Simulation summary

According to PBE, Ge2Bi2Te5 (space group Cm) (-0.8% equibiaxial strain in (001)) has a lattice parameter a of 13.72 angstrom, a unit-cell parameter b of 6.147 angstrom, a c-axis length of 9.724 angstrom, a crystal density of 6.689 g/cc, an average distance from each atom to its closest neighbor of 2.877 angstrom and a shortest Ge–X distance (X in the first shell) of 2.747 angstrom. In the lab, unstrained Ge2Bi2Te5 (trigonal, P-3m1) shows a density of 7.17 g/cm³ (293 K, from X-ray cell). According to TASK, MgCdS2 (space group R-3m) (+0.75% equibiaxial strain in (0001)) (remark: doubtful) has a m_h* (harmonic average over directions) of 0.721 m_0. According to GFN1-xTB (tight binding), Si5GeN8 (space group Cc) (-2.4% uniaxial strain along [100], other dimensions held) has a computed direct band gap of 4.366 eV. According to GFN1-xTB (tight binding), Ga2InAs3 (space group Imm2) has a V/N of 24.4 A^3/atom. At the rev-vdW-DF2 level, Ti2IrCu (space group P21/m) (on the lattice of Ti2CoCu) shows an electronic density of states near the Fermi level (within about 0.2 eV) of 0.788 states/eV per atom. According to MACE-MPA-0 (machine-learned potential), Al3NPAs (space group P3m1) (+1% equibiaxial strain in (0001)) (remark: without LO-TO splitting) has a top zone-centre optical mode of 658 cm⁻¹. At the PET-OMat-S (machine-learned potential) level, HfVMo2 (space group P2/m) shows a frequency of the lowest Γ-point optical mode (negative values denote imaginary frequencies) of 121.0 cm⁻¹. According to PBE, Cs2AgCrCl6 (space group P-3m1) (uniaxial ε_[11-20] = +2%, ε_⊥ = 0) has a computed bandgap of 1.57 eV. According to TPSS, La2AgInSb4 (space group P-4m2) (remark: doubtful: it includes the strain energy of another functional's geometry) has a formation energy of -0.68 eV/atom. At the LDA level, AgLiO (space group P63/mmc) (on the lattice of NaLiO) (remark: doubtful) shows an electronic density of states near the Fermi level (within about 0.2 eV) of 0.126 states/eV per atom. According to PBE, Sr2ZrTiO6 (space group P4mm) has an energy difference ΔE with respect to the Amm2 phase of 7.05 meV per atom. At the PBEsol level, nickel monoaluminide (space group R-3m) (lattice parameters set to PtAl values) shows a net magnetic moment μ of 0.00 Bohr magnetons per atom. At the rev-vdW-DF2 level, cubic perovskite cesium germanium bromide (remark: without LO-TO splitting) shows a top zone-centre optical mode of 80 cm⁻¹. Measurements on CsGeBr3 (R3m) find a highest zone-centre phonon of 160 cm⁻¹ (powder, unpolarised Raman). According to PET-OMAD-S (machine-learned potential), In2Bi (space group P6_3/mmc) has a V/N of 27.9 A^3/atom. At the r²SCAN level, SnSi3CGe3 (space group Pm) (+3% biaxial strain in (001), no Poisson relaxation) shows an electronic density of states near the Fermi level (within about 0.2 eV) of 0.115 states/eV per atom, an energy relative to the unstrained structure of 19.95 meV per atom and an average of the two in-plane principal stresses (tension taken as positive) of 5.114 GPa. According to PET-OMat-S (machine-learned potential), Pb3GeSn2 (space group P3m1) (at p = 2 GPa) has a V/N of 35.7 A^3/atom. At the PBEsol level, diplatinum silicide (space group Fm-3m) shows an electronic density of states near the Fermi level (within about 0.2 eV) of 0.550 states/eV per atom and an average Fermi velocity of 5.064 10⁵ m/s. According to PBE, orthorhombic calcium chloride (space group Pnnm) has a frequency of the lowest Γ-point optical mode (negative values denote imaginary frequencies) of 22.72 cm⁻¹, a direction-averaged optical dielectric constant of 2.741 and a long-wavelength refractive index n_∞ averaged over polarisation directions of 1.656. When it is measured, the refractive index is 1.605 (hydrophilite, at 589 nm). According to SevenNet-l3i5 (machine-learned potential), MgPb2S2Se (space group P3m1) (remark: without LO-TO splitting) has a top zone-centre optical mode of 313 cm⁻¹. At the PBE+U level, BaGdAuSi3 (space group Fddd) shows a V/N of 23.2 A^3/atom. At the HSEsol level, half-Heusler HfPtGe (space group F-43m) shows a computed direct band gap of 2.122 eV. According to r2SCAN+rVV10, CdZnO2 (space group P3m1) (-2.25% biaxial strain in (0001), no Poisson relaxation) has a computed bandgap of 0.34 eV. At the r²SCAN level, cubic palladium diselenide shows an isotropic Poisson ratio (VRH) of 0.421. According to PBEsol, BaCoWSnO6 (space group F-43m) has a formation energy of -1.90 eV/atom.